Sn6CrLa17O36 (P1) by r2SCAN -> atomic volume 17.2 Å³/atom
AlRuCo4 (C2/m) by r2SCAN -> atomic volume 12.0 Å³/atom
GaLa (C2/m) by r2SCAN+rVV10 -> atomic volume 25.9 Å³/atom
Mn24SnSi7O32F16 (Cm) by r2SCAN+U -> atomic volume 12.2 Å³/atom
Sr5Sb3 (P63/mcm) by r2SCAN+rVV10 -> atomic volume 36.2 Å³/atom [measured: Sr5Sb3 (Pnma): volume 36.32 Å³/atom (130 K, diffraction)]
Zr3TiC4 (Cmmm) by r2SCAN -> atomic volume 12.4 Å³/atom
InScS3 (Cmc21) by r2SCAN -> atomic volume 24.1 Å³/atom
Sn3Ni (P63/m) by r2SCAN+rVV10 -> atomic volume 21.4 Å³/atom
Fe2TbB2 (I4/mmm) by r2SCAN -> atomic volume 12.0 Å³/atom
Zr3Ge2 (P4/mbm) by PBEsol -> atomic volume 18.9 Å³/atom
In3AlP4 (P-43m) by HSE06 -> atomic volume 24.3 Å³/atom
monoclinic GaTe (C2/m) by vdW-DF3-opt2 -> atomic volume 30.4 Å³/atom [measured: volume 29.94 Å³/atom (diffraction)]
antiperovskite Mn3InN (Pm-3m) by r2SCAN+rVV10 -> atomic volume 13.5 Å³/atom
Ir2NbTi3 (P4mm) by r2SCAN -> atomic volume 15.7 Å³/atom
CuZr4O2 (Cmcm) by r2SCAN+rVV10 -> atomic volume 15.0 Å³/atom
ScY2N3 (C2/c) by HSE06 -> atomic volume 13.5 Å³/atom